Calculated properties

Task: estimate the GW (G₀W₀@r2SCAN) result for monoclinic indium monoselenide (start: r²SCAN).
Answer: calculated band gap 1.4 eV
When InSe (layered) is measured, the band gap is 1.29 eV (indirect).

Task: estimate the DFT (r2SCAN) result for PtAl2MoO6 (Cmmm).
Answer: calculated band gap 0.0 eV

Q: What does DFT (r2SCAN) give for Ag2HgI4 (I-4)?
A: The calculated band gap is 1.6 eV.
Measurements on Ag2HgI4 (I-4) find a band gap of 2.45 eV (nanostructure, diffuse reflectance).

Task: estimate the DFT-PBE result for the scandium aluminum silicide Sc$_{5}$Al$_{9}$Si$_{4}$ (#12).
Answer: calculated band gap 0.0 eV